First-principles data

crystal; symmetry; system; experiment; functional; remark; result
4H-germanium; P63/mmc; +3% biaxial strain in the (0001) plane; unstrained Ge (Fd-3m): volume = 22.63 Å³/atom (298 K, diffraction); Tersoff (force field); -; cell volume per atom 24 Å³ per atom
sphalerite (zinc monosulfide); -; -; -; PET-MAD-S 1.6+D3(BJ) (machine-learned potential); -; ΔE (vs. P63/mmc phase) -278.3 meV atom⁻¹
In3Na5O4; P2; -; -; vdW-DF-cx; doubtful: it includes the strain energy of another functional's geometry; ΔEf -1.1 eV atom⁻¹
MnFe3; P4/mmm; -; -; PET-OMat-S (machine-learned potential); -; cell volume per atom 11 Å³ per atom